Calculations on Sc2SiGe (Amm2) with DFT (PBEsol) yield a transverse speed of sound in a polycrystal of 3.961 km/s and an elastic Debye temperature of 497.5 K. Calculations on L12 Rh3Ti (-1.5% [111] uniaxial strain) with hybrid DFT (HSE06) yield a lowest optical phonon at the zone centre (negative if imaginary) of 169.5 cm⁻¹. Calculations on Pb3GeO6 (R-3) with MACE-MPA-0 (machine-learned potential) yield a bulk modulus of 116 GPa. With PET-OMAD-S (machine-learned potential), we obtain for hexagonal VP (vanadium phosphide) (P-6m2, #187) a volume of 13 Å³/atom. In experiments on VP (P63/mmc), the volume is 13.62 Å³/atom (diffraction).